Formula	Space group	System	Functional	Remark	Result	lab value
Ti2Nb4C3As3	C2/c	-	r2SCAN	-	mean Bader basin volume (Ti) 9.0 Å³; mean Bader basin volume (Nb) 12.5 Å³; mean Bader basin volume (C) 12.6 Å³; mean Bader basin volume (As) 20.6 Å³	-
C4H7ON	P-1	-	r²SCAN+rVV10	-	nearest neighbours (H–N) 1.03 Å; nearest neighbours (C–H) 1.09 Å; nearest neighbours (C–O) 1.24 Å	-
Y3Sb2Te	Immm	-	r²SCAN+rVV10	metallic, and in good metals electrons carry most of the heat	bulk over shear modulus 1.62; longitudinal sound speed 4.50 km/s; transverse sound speed 2.62 km/s; mean sound speed 2.90 km/s; Debye temperature 280 K; minimum lattice thermal conductivity 0.57 W/(m K)	-
TaMnFeSn	F-43m	-	r2SCAN	-	calculated band gap 0.00 eV	-
C15H16INO	P-1	-	r²SCAN+rVV10	-	energy of formation -0.09 eV per atom	-
Cs2KCrCl6	Fm-3m	-	r²SCAN+U+rVV10	-	energy of formation -2.00 eV per atom	-
BaPdZrS3	P2_1/m	-	r2SCAN	-	electrons per atom (filled shells, Ba 5p) 6.0; band centre from the Fermi level (filled shells, Ba 5p) -13.50 eV; electrons per atom (filled shells, Pd 4d) 9.2; band centre from the Fermi level (filled shells, Pd 4d) -2.57 eV; electrons per atom (filled shells, Zr 4d) 2.7; electrons per atom (filled shells, S 3p) 4.9	-
Y2PdGa6	P-3m1	-	r2SCAN	-	field gradient Vzz (Ga) 4.26 ×10²¹ V/m²; field gradient's asymmetry (Ga) 0.88; quadrupole coupling size (Ga) 17.6 MHz; highest NQR line (Ga) 9.88 MHz	-
Ag3RhBr2F6	C2/m	-	r2SCAN	-	field gradient Vzz (Rh) 9.34 ×10²¹ V/m²; field gradient's asymmetry (Rh) 0.87; field gradient Vzz (Br) 23.6 ×10²¹ V/m²; field gradient's asymmetry (Br) 0.60; quadrupole coupling size (Br) 176 MHz; highest NQR line (Br) 93.1 MHz	-
SrGa2Br6	R3	-	r²SCAN+rVV10	-	energy of formation -1.36 eV per atom	-
LaPd2Si2	I4/mmm	-	r2SCAN	-	reflectance (450 nm) 39 %; reflectance (550 nm) 44 %; reflectance (633 nm) 51 %; reflectance (650 nm) 54 %	-
AcMo(BO3)2	R-3	-	r²SCAN+U	-	field gradient Vzz (B) 2.75 ×10²¹ V/m²; field gradient's asymmetry (B) 0.00; quadrupole coupling size (B) 2.70 MHz; highest NQR line (B) 1.35 MHz; field gradient Vzz (O) -6.14 ×10²¹ V/m²; field gradient's asymmetry (O) 0.92	-
Hf2CoB2	Cmmm	-	r2SCAN	-	wavelength (dip in reflectance) 700 nm; reflectance (dip in reflectance) 41 %	-
Ru2PdGa3	P4/mmm	-	r2SCAN	-	mean Bader basin volume (Ru) 16.3 Å³; mean Bader basin volume (Pd) 16.8 Å³; mean Bader basin volume (Ga) 11.2 Å³	-
LaIrSb2	Cmmm	-	r²SCAN+rVV10	-	permittivity at 633 nm (ε1) 9.9; permittivity at 633 nm (ε2) 21	-
Sr2(HF)2(HF2)2(PF6)F	P4_122	-	r2SCAN	-	field gradient Vzz (Sr) 6.81 ×10²¹ V/m²; field gradient's asymmetry (Sr) 0.43; quadrupole coupling size (Sr) 50.2 MHz; highest NQR line (Sr) 8.24 MHz; field gradient Vzz (P) -0.145 ×10²¹ V/m²; field gradient's asymmetry (P) 0.80	-
Ba(NH3)2Br2	R-3m	-	r²SCAN+rVV10	-	electron mass (in the ab plane) 0.36 m_e; electron mass (along c) 0.35 m_e	-
BiInS2	R-3m	-	r²SCAN+rVV10	-	colour CIELAB (L*) 69; colour CIELAB (a*) -12; colour CIELAB (b*) 0.00; colour CIELAB (C*) 12	-
KCdB3O6	C2/c	-	r2SCAN	-	volume 13.0 Å³ per atom	volume = 12.95 Å³/atom (298 K, diffraction)
Mg4P6N12Te	I-43m	-	r2SCAN	-	shear modulus 74.7 GPa; Young's modulus 193 GPa; Poisson ratio 0.29; density 3.23 g/cm³; hydrostatic bulk modulus 153 GPa; universal anisotropy index 0.34	-
NaCrTi2O6	C2/c	-	r²SCAN+U	-	hole mass (at 2° from c) 12 m_e	-
Ca2Ni3CuGa4	P-4m2	-	r2SCAN	-	resistivity times mean free path along worst axis 19.7 ×10⁻¹⁶ Ω m²	-
Eu2OsH6	Fm-3m	151Eu Mössbauer spectroscopy	r2SCAN	-	isomer shift against EuF3 (Eu) -11.2 mm/s; quadrupole coupling (Eu) 0.00 mm/s	-
YbRhB4	Pbam	-	r2SCAN	-	colour CIELAB (L*) 73; colour CIELAB (a*) -1; colour CIELAB (b*) 6; colour CIELAB (C*) 6	-